Calculated properties

* AlB2-type VB2 (P6/mmm), -1.5% uniaxial strain along [0001]: DFT (r2SCAN) average volume per atom 7.7 Å³/atom; vs measured: unstrained VB2 (P6/mmm): volume = 7.82 Å³/atom (diffraction)
* AgCu₃YMg (R3m): HSE12s DOS within ~0.2 eV of E_F 0.367 states/eV per atom
* Fe5Al4Si (P4/mmm), +1.5% biaxial strain in the (110) plane: PET-OMat-S (machine-learned potential) average volume per atom 11.8 Å³/atom
* SbScSeSTe (Cm): rVV10 average volume per atom 27.7 Å³/atom
* AlAsO₄ (Cmmm): PET-OMat-S+D3(BJ) (machine-learned potential) average volume per atom 9.2 Å³/atom; vs measured: AlAsO4 (P3121): volume = 13.66 Å³/atom (diffraction)
* Pd₃Pt (I4/mmm): WC computed band gap 0.00 eV
* BaLiAs (P6̄m2): DFT (LDA) formation energy from the elements -0.98 eV/atom
* CaLi₂GeSe₂S₂ (Fmm2): G0W0+BSE index of refraction at 589 nm (excitons included) 2.454
* Al₄Ga₃Ca (P4/mmm), at the lattice parameters of SrGa₃Al₄: hybrid DFT (HSE06) DOS within ~0.2 eV of E_F 0.232 states/eV per atom
* Li2LaAlO4 (I-42m), +2.4% biaxial strain in the (110) plane: optB88-vdW average volume per atom 11.8 Å³/atom
* IrCdNaH₆ (F4̄3m), pressure: 5 GPa: DFT (LDA) average volume per atom 8.3 Å³/atom
* Sn2STe (Pmn21): hybrid DFT (HSE06) computed band gap 0.79 eV
* Ni₂Co₂Ru (R3̄m): DFT (r2SCAN) average volume per atom 11.4 Å³/atom
* SrSe4 (Cmmm): DFT (PBEsol) softest optical mode frequency at q = 0 (negative if unstable) -33.60 1/cm
* ordered BeSn₀.₅Ge₀.₅As₂ (I4̄): WC (remark: doubtful) m_e* 0.30 m_e
* AlRhPdTa (I4/mmm): DFT (PBEsol) average volume per atom 14.5 Å³/atom